Computed values

| crystal | symmetry | system | theory | remark | result | experimental value |
|---|---|---|---|---|---|---|
| CsCl-type barium monosulfide | - | (110)-oriented surface | r2SCAN meta-GGA | - | surface energy per unit area 0.56 J/m2 | - |
| Cd2Na13 | No. 2 | - | r2SCAN+rVV10 | - | E_form 0.01 eV per atom | - |
| RuEr3C4 | No. 71 | (001)-oriented surface | r2SCAN meta-GGA | - | work function Φ 2.17 eV | - |
| WC-type hafnium monosulfide | - | - | r2SCAN meta-GGA | - | T_vis (daylight, 10 nm thick film) 23 %; plasmonic quality factor −ε_1/ε_2 at 633 nm 0.00; optical reflectivity at a wavelength of 633 nm 51 %; reflectance contrast between polarisations at 633 nm 5 points; mean interband contribution to Im ε between 800 and 2500 nm 14.4; average C_abs/V of a small sphere in water (λ = 700–1350 nm) 2.91 μm² per μm³ | - |
| SnOsSc2 | No. 123 | - | r2SCAN meta-GGA | - | total magnetic moment per atom 0.00 μB/atom | - |
| SnNiEr | No. 62 | - | r2SCAN meta-GGA | 4f moments left out | total magnetic moment per atom 0.00 μB/atom | - |
| AgAcOS | No. 129 | - | r2SCAN meta-GGA | - | mean atomic volume 20.1 Å^3/atom | - |
| rhombohedral Al4C3 | R-3m | - | HSEsol | - | mean atomic volume 11.3 Å^3/atom | volume = 11.42 Å³/atom (diffraction) |
| Ti2Hf | No. 191 | - | r2SCAN meta-GGA | - | K_0 105 GPa | - |
| CuSmLaBaO5 | No. 65 | - | r2SCAN+U | 4f levels left out | calculated lowest direct bandgap 2.46 eV | - |
| InBiS2 | No. 166 | - | r2SCAN meta-GGA | - | E_form -0.40 eV per atom | - |
| CoSbS | P213 | (211) surface, no spin | r2SCAN meta-GGA | may be polar | surface energy per unit area 1.23 J/m2 | - |
| Pb2Pt | No. 225 | - | r2SCAN meta-GGA | - | calculated E_g 0.00 eV | - |
| TiGeO4 | No. 65 | - | r2SCAN with independent particles and HSE06's gap | - | V_d 22.4; polarization anisotropy of the absorption onset 0.57 eV; electronic contribution to the relative permittivity at the independent-particle level 4.84; maximum theoretical power conversion efficiency (PCE) of a solar absorber layer 500 nm thick 1.2 %; abs. coeff. (589 nm) 0.00 per μm | - |
| chalcopyrite LiInTe2 | I-42d | - | r2SCAN+rVV10, for one domain at 0 K | - | abs(d_33) 0.0 pC/N | - |
| Ga9Ir3Sr2 | No. 15 | - | r2SCAN meta-GGA | - | E_form -0.58 eV per atom | - |